NbWTe4 (space group Cm), sheet, 2 layers
functional: PBE+D3(BJ)
WF: 4.91 eV

Ti3N2 (space group R-3c), (0001) surface, 4.8 Å film
functional: WC
WF: 4.39 eV

AgAl4 (space group R-3m), (10-11) slab, 7.5 Å slab
functional: vdW-DF2
WF: 4.14 eV

Ni2MgSn (space group Fm-3m), (110) surface, 6.5 Å film
functional: PBE+rVV10L
WF: 4.32 eV

AlMoTi2 (space group Fm-3m), (110) slab, 6.7 Å slab
functional: DFT-LDA
WF: 4.74 eV

L11 CoPt, (11-20) slab, 5.4 Å slab
functional: GGA-PBE
WF: 4.86 eV

Si4TiV (space group P21/m), (010) slab, 3.6 Å slab
functional: GGA-PBEsol
WF: 4.49 eV

orthorhombic lithium magnesium nitride, (001) slab, 5.0 Å slab
functional: GGA-PBE
WF: 2.69 eV

sodium bismuthide, thin film exposing the (10-10) face, thickness ≈ 9 Å, K substituted for the outermost Na
functional: PBEsol+D3(BJ)
WF: 2.20 eV

indium (space group P63/mmc), (10-10) slab, 14.5 Å slab
functional: revPBE+D3(BJ)
WF: 3.75 eV
lab value: In (I4/mmm): work function 4.12 eV

β-tungsten disilicide, (0001) slab, 8.8 Å slab
functional: GGA-PBEsol
WF: 4.34 eV
lab value: WSi2 (I4/mmm): work function 4.62 eV

CaNi2Si2 (space group I4/mmm), (100) slab, 8.0 Å slab
functional: GGA-PBE
WF: 4.09 eV